First-principles data

Zr5VNb6 (Imm2) by DFT-r2SCAN -> mean atomic volume 20 Å^3/atom
Al2GaInN4 (I-4) by DFT-r2SCAN -> calculated energy band gap 2.6 eV
LaIr2Ga2 (I4/mmm) by DFT-r2SCAN (remark: without LO-TO splitting) -> highest optical phonon frequency at Γ 249 cm⁻¹
CCl6Ga4O (R3m) by SevenNet-0+D3(BJ) (machine-learned potential) -> mean atomic volume 25 Å^3/atom
CdGa4P4Se (R3m), on the lattice of CdGa4As4Se by DFT-r2SCAN -> average nearest-neighbor distance ⟨d_NN⟩ 2.463 angstrom, mean distance between the phosphorus site and the 4 closest atoms 2.463 angstrom
Cu3K3P2 (R-3m) by DFT-PBEsol -> mean atomic volume 22 Å^3/atom; vs experiment: volume = 23.53 Å³/atom (diffraction)
Al2KRbTe4 (P2/m) by GW (G0W0 from HSE06) -> calculated minimum direct band gap 3.409 eV
LaPt2TiZn (I-4m2) by DFT-r2SCAN -> calculated energy band gap 0.0 eV
Ti3N4 (R-3m) by DFT-r2SCAN -> formation energy -1.5 eV per atom
AuPdSn (I4mm) by SevenNet-0 (machine-learned potential) -> mean atomic volume 19 Å^3/atom
CSi (Imm2) by MEAM (force field) -> mean atomic volume 10 Å^3/atom; vs experiment: CSi (24-layer polytype, R3m): volume = 10.37 Å³/atom (diffraction)
F2N2Zn (C2/m), at 1 GPa by r2SCANh -> calculated energy band gap 6.7 eV